DFT results

[HSE06+D3] RbPSe6 in Pca2_1, orthorhombic: calculated min. direct gap = 2.76 eV
[r²SCAN0] B2 ZnTm: aggregate shear modulus = 46.8 GPa, aggregate Young's modulus = 116 GPa, ν_iso = 0.235, single-crystal elastic constant C11 = 111 GPa, single-crystal elastic constant C12 = 53.5 GPa, single-crystal elastic constant C13 = 53.5 GPa [measured: shear modulus 38.1 GPa (single crystal, 300 K, Hill average of measured single-crystal elastic constants), Young's modulus 97 GPa (single crystal, 300 K, Hill average of measured single-crystal elastic constants), Poisson's ratio 0.27 (single crystal, 300 K, Hill average of measured single-crystal elastic constants), C11 103 GPa (300 K), C12 55.2 GPa (at 300 K)]
[revTPSS] cubic V4GaSe8: calculated bandgap = 0.00 eV [measured: band gap 0.17 eV (cubic lacunar spinel, single crystal, 300 K, infrared reflectivity)]
[DFT-r2SCAN] ZnEu2Ge2OS6 in P-42_1m, tetragonal (remark: in its own antiferromagnetic order): magnetic moment per atom = 0.00 μ_B/atom
[revPBE+D3] ZnWO4 in P2/c: V/N = 11.2 A^3/atom [measured: volume 11.07 Å³/atom (293 K, diffraction)]
[DFT-PBEsol] lithium trivanadate in P2_1/m, monoclinic: ω_max(Γ) with LO-TO splitting = 1042 cm⁻¹
[r²SCAN0] sinoite (disilicon dinitride oxide): V/N = 11.7 A^3/atom [measured: volume 11.70 Å³/atom (diffraction)]
[DFT-PBEsol] CrLiGe2O6 pyroxene: bulk modulus K = 107 GPa